| Crystal | Space group | System | Theory | Remark | Heat of formation [eV per atom] | observed |
|---|---|---|---|---|---|---|
| niobium aluminum antimonide Nb6AlSb | Pm-3 | - | PET-OMAD-S (machine-learned potential) | - | -0.26 | - |
| lithium aluminum ditelluride | R-3m | - | PET-OMat-S (machine-learned potential) | - | -0.61 | - |
| In2GaAlN4 | P3m1 | P3m1 order with 10% unlike pairs | LDA | doubtful: it includes the strain energy of another functional's geometry | -0.79 | - |
| V2NbN3 | P-3m1 | - | PBE | doubtful: it includes the strain energy of another functional's geometry | -0.95 | - |
| Sn2HfS3Se3 | P3m1 | - | PBE+D3(BJ) | - | -0.80 | - |
| PtNi3 intermetallic | P2/m | - | optB88-vdW | doubtful: it includes the strain energy of another functional's geometry | 0.05 | - |
| Cu2AuBi intermetallic | F-43m | - | PBE | - | 0.27 | - |
| Th3Au4 intermetallic | R-3 | - | PBEsol | - | -0.66 | - |
| GeBi4Te7 | P-3m1 | - | LDA | doubtful: it includes the strain energy of another functional's geometry | -0.17 | formation enthalpy -0.2001 eV/atom (powder, 298 K, EMF of concentration cells) |
| Zn2BeS2Se | P3m1 | - | MACE-MPA-0 (machine-learned potential) | - | -0.79 | - |
| MoSeTe | R3m | - | PBE+D3(BJ) | - | -0.45 | - |
| cobalt titanium tungsten oxide Co2TiWO8 | Amm2 | - | PBE | not the ground state | -1.67 | - |
| Au3Bi2PS6 | P-3m1 | - | LDA | doubtful: it includes the strain energy of another functional's geometry | -0.05 | - |
| B1 yttrium monoantimonide | - | - | AM05 | - | -1.21 | formation enthalpy -1.292 eV/atom (powder, high-temperature direct synthesis calorimetry) |
| GeSi13 | Cm | - | PBEsol | - | 0.00 | - |
| SnPbZr2O6 | Pmm2 | - | LDA | - | -2.74 | - |